DFT results

Calculations on the (001) facet of VNiGe (P2$_1$/m, no. 11) (thickness t = 13.4 Å) with r²SCAN+rVV10 yield a WF of 4.56 eV. Calculations on Ti3Ta2Al2C3 (R-3m) with HISS yield an electronic density of states near the Fermi level (within about 0.4 eV) of 0.237 states/eV per atom. Calculations on the point defect V$_{\mathrm{S}}^{×}$ in Tl$_6$SBr$_4$ (P4/mnc, no. 128) (calculated in a cell of 44 atoms) with r²SCANh (remark: doubtful) yield a computed largest spacing between adjacent energy levels near the Fermi level of 1.317 eV. With HSE06, we obtain for V$_5$Se$_2$S$_2$ (C2/m, no. 12) a computed electronic band gap of 0.00 eV. With PET-OMAD-S (machine-learned potential), we obtain for the (010) facet of TaWMo$_3$ (Cm, no. 8) (thickness t = 8.9 Å) a surface energy γ of 3.09 J m-2. Calculations on TiTa$_5$W$_6$ (Immm, no. 71) with EAM (force field) (remark: without LO-TO splitting) yield a highest-frequency Γ mode without LO–TO splitting of 257 cm⁻¹. Calculations on Pd$_3$NiSe$_8$ (C2/m, no. 12) with r²SCAN+D3(BJ) yield a unit-cell edge length a of 9.776 Å, a unit cell dimension b of 7.398 Å and a cell parameter along the c axis of 8.040 Å. With HSE06, we obtain for the point defect Ge$_{\mathrm{Si}}$ (site 1 of 2) in NbTi$_2$Si$_2$C$_5$ (P3m1, no. 156) (1 out of 8) a ΔE$_{sub}$ of 1.17 eV. With HSE06, we obtain for Ca$_3$MgPd$_8$ (Cm, no. 8) an electronic density of states near the Fermi level (within about 0.4 eV) of 0.375 states/eV per atom. With r2SCAN, we obtain for TaNi$_2$Al$_3$ (P4/mmm, no. 123) a unit-cell edge length a of 2.862 Å, a cell parameter along the c axis of 9.734 Å, a crystal density of 7.899 g/cm3, a nearest-neighbor distance averaged over all atoms of 2.534 Å and a shortest interatomic distance of 2.466 Å. Calculations on the point defect Au$_{\mathrm{Pd}}$ in Ca$_2$PtPdSn$_4$ (Amm2, no. 38) (1 out of 4) with PBEsol yield a ΔE$_{sub}$ of 0.72 eV. Calculations on a neutral N interstitial in Ti3Nb2Al2C3 (R-3m) (40-atom cell, from the pure elements) with PBEsol yield a formation energy E$_f$ of -0.56 eV. With PBEsol, we obtain for the point defect Al$_{\mathrm{Cu}}$ in Ca$_2$CuO$_3$ (dicalcium cuprate) (Immm, no. 71) (1 out of 5) an electronic density of states near the Fermi level (within about 0.4 eV) of 0.154 states/eV per atom. With HSE06, we obtain for the (001) facet of LiO (lithium peroxide) (Pnma, no. 62) (thickness t = 12.3 Å) a computed lowest direct band-gap energy E$_{dir}$ of 4.040 eV. Experiment gives bulk LiO (P63/mmc) an optical gap of 3.0 eV (powder, 295 K, UV/Vis diffuse reflectance). With r2SCAN, we obtain for Ti$_3$In (P4/mmm, no. 123) a cell volume per atom of 18.1 Å3/atom. With r2SCAN, we obtain for the (110) facet of cubic Cs$_2$NaAlF$_6$ (thickness t = 12.1 Å) a CBM depth below vacuum of 1.17 eV. With r²SCAN+SOC, we obtain for the (11$\bar{2}$0) facet of BaAuGe (P$\bar{6}$m2, no. 187) (thickness t = 11.1 Å) an electronic density of states near the Fermi level (within about 0.2 eV) of 0.743 states/eV per atom. With LDA, we obtain for the (100) facet of Sc$_2$CoAl$_4$Ge$_2$ (I4/mmm, no. 139) (thickness t = 4.0 Å) a WF of 4.15 eV. With optB88-vdW, we obtain for the (100) facet of AuCu$_2$Zn (I$\bar{4}$m2, no. 119) (thickness t = 7.5 Å) a WF of 4.85 eV. With r2SCAN, we obtain for Hf substituting for Zr (8-fold site) in Zr5Si3N (P63/mcm) (1 in 20) an electronic density of states near the Fermi level (within about 0.4 eV) of 0.407 states/eV per atom. Calculations on TiCu2Sb (P4/mmm) with r²SCAN+D3(BJ)-ATM yield an electronic density of states near the Fermi level (within about 0.4 eV) of 0.445 states/eV per atom. With r2SCAN, we obtain for the point defect V$_{\mathrm{Mg}}^{×}$ (next to 4 Ga and 8 Mg) in Mg$_6$GaSn (P4/mmm, no. 123) (supercell size: 32 atoms, reference: pure elements) a formation energy E$_f$ of 0.60 eV. With r2SCAN, we obtain for RbK2TeH (P4/mmm) a unit-cell edge length a of 5.407 Å and a cell parameter along the c axis of 5.504 Å. With LDA, we obtain for the (010) surface of RuPSe (P21/c) (11.8 Å film) a WF of 5.01 eV. With OFR2, we obtain for Ir$_4$InSe$_8$ (I$\bar{4}$m2, no. 119) an electronic density of states near the Fermi level (within about 0.4 eV) of 0.517 states/eV per atom. With r2SCAN, we obtain for the point defect Ru$_{\mathrm{Cu}}^{×}$ (site 8 of 8) in RuNiCu$_8$Al$_2$ (P3m1, no. 156) (supercell size: 36 atoms, reference: pure elements) a formation energy E$_f$ of -0.03 eV. Calculations on a 2D sheet of SnMoSe$_4$ (Cm, no. 8) (2L) with r2SCAN yield an electronic density of states near the Fermi level (within about 0.2 eV) of 0.363 states/eV per atom. With mBEEF, we obtain for Tl$_3$In$_5$Te$_4$ (P3m1, no. 156) (remark: doubtful: it includes the strain energy of another functional's geometry) an excess enthalpy over a mechanical mixture of P$\bar{3}$m1 In$_2$Te and P$\bar{3}$m1 Tl$_2$Te of 9.961 meV per atom. Calculations on the point defect Nb$_{\mathrm{i}}^{×}$ in NbMoN (P3m1, no. 156) (supercell size: 27 atoms, reference: pure elements) with PET-OMAD-S (machine-learned potential) yield a formation energy E$_f$ of 6.22 eV. Calculations on Pb4 S1 Se1 Te2(0 1 0) (C2/m, no. 12) (4.4-Å-thick slab) with HSE06 yield a computed lowest direct band-gap energy E$_{dir}$ of 2.080 eV. Calculations on a (010) surface slab of Sc$_2$ZrNiAu$_2$Al$_3$ (~12 Å slab cut parallel to {10-10} of the hexagonal parent structure, with Cu occupying the outermost Au sites) with LDA yield an electronic density of states near the Fermi level (within about 0.2 eV) of 0.656 states/eV per atom. With MACE-MPA-0 (machine-learned potential), we obtain for the point defect Mo$_{\mathrm{Si}}$ in wurtz-stannite MgCu$_2$SiS$_4$ (1 out of 4) a ΔE$_{sub}$ of 1.51 eV.